Computed values

cubic Mn23Th6 (Fm-3m, no. 225) by DFT (r2SCAN) => formation energy -0.04 eV per atom
hexagonal Ga2Mn6MgGe4 (P6/mmm, no. 191) by DFT (r2SCAN) => density 6.63 g/cm³, energy above competing phases 75 meV/atom, cohesive energy 3.39 eV/atom, states at Fermi level 0.41 per eV per atom
hexagonal YLa2I3 (P6_322, no. 182) by r2SCAN+rVV10 => volume 31.6 Å³ per atom
ScMn6Ga6 (Amm2) by DFT (r2SCAN) => volume 15.4 Å³ per atom
hexagonal CuCs3O3 (P-62m, no. 189) by DFT (r2SCAN) => formation energy -1.12 eV per atom
monoclinic OsCrO4 (P2_1/c, no. 14) by r2SCAN+U => density 8.11 g/cm³
cubic Mn3Cs4Cl12 (Im-3m, no. 229) by r2SCAN+U => formation energy -1.82 eV per atom
hexagonal CuCsTe (P6_3/mmc, no. 194) by DFT (r2SCAN) => density 5.33 g/cm³, cohesive energy 2.98 eV/atom
CaMgCoH5 (P4/nmm) by DFT (r2SCAN) => volume 9.3 Å³ per atom
rhombohedral Cd2LaTlS4 (R-3m, no. 166) by r2SCAN+rVV10 => calculated band gap 1.45 eV
trigonal HgAu4Cs4 (P-3m1, no. 164) by DFT (PBE) => density 5.06 g/cm³, energy above competing phases 58 meV/atom, cohesive energy 1.94 eV/atom
hexagonal BeZrC (P-6m2, no. 187) by DFT (r2SCAN) => shear modulus 199 GPa, Young's modulus 457 GPa
hexagonal SnHgBa (P6_3/mmc, no. 194), compare: mixture by DFT-LDA => calculated band gap in LDA 0.00 eV
hexagonal ditungsten trinitride (P6_3/mmc, no. 194) by DFT (r2SCAN) => calculated band gap 0.00 eV
monoclinic Cu2LaO4 (C2/c, no. 15) by DFT (PBE) => formation energy -1.62 eV per atom
hexagonal Au3Sr7 (P6_3mc, no. 186) by DFT (PBE) => volume 38.9 Å³ per atom [experimental value: volume = 38.00 Å³/atom (diffraction)]
orthorhombic Mn2LaAsF4 (Pmmm, no. 47) by r2SCAN+U => net magnetic moment 0.00 μB per atom
tetragonal Cu2RbO2F (I4_1md, no. 109) by DFT (r2SCAN) => net magnetic moment 0.00 μB per atom
trigonal TiBeN2 (P3m1, no. 156) by DFT (PBE) => volume 8.9 Å³ per atom
hexagonal WTa3HoC5 (P6_3mc, no. 186) by DFT (PBE) => bulk modulus 282 GPa
C-type thulium disilicate by DFT (PBE) (remark: 4f moments left out) => net magnetic moment 0.00 μB per atom
hexagonal NbBe3N3 (P6_3/mmc, no. 194) by DFT (r2SCAN) => net magnetic moment 0.00 μB per atom
tetragonal Tl7CdCs2 (P4_2/mcm, no. 132) by DFT (r2SCAN) => calculated band gap 0.00 eV
natrojarosite (NaFe3S2O14H6) by r2SCAN+rVV10 => volume 9.6 Å³ per atom [experimental value: volume = 9.81 Å³/atom (220 K, diffraction)]
rhombohedral Ti2PbSrO6 (R3m, no. 160) by DFT (r2SCAN) => calculated least direct gap 2.81 eV
hexagonal Ga2Er (P6/mmm, no. 191) by DFT (PBE) => formation energy -0.61 eV per atom
tetragonal Pt3ScB (P4mm, no. 99) by DFT (r2SCAN) => density 14.18 g/cm³, cohesive energy 6.35 eV/atom, states at Fermi level 0.22 per eV per atom
Na2SO4 (I-42m) by DFT (PBE) => formation energy -1.79 eV per atom [experimental value: Na2SO4 (II): formation enthalpy = -330.9 kcal/mol (298 K)]
RbClO4 (P4/nbm) by DFT (r2SCAN) => volume 17.2 Å³ per atom [experimental value: RbClO4 (Pnma): volume = 16.82 Å³/atom (diffraction)]
tetragonal OsK2O2Cl4 (I4/mmm, no. 139) by DFT (r2SCAN) => calculated band gap 2.07 eV
triclinic PdCoK2F6 (P-1, no. 2) by r2SCAN+U => calculated least direct gap 1.50 eV
Ca2AuN (Cmcm) by the RPA on formation and cohesion (on PBEsol's orbitals) => cohesive energy by the RPA 3.56 eV per atom, formation energy by the RPA -0.79 eV per atom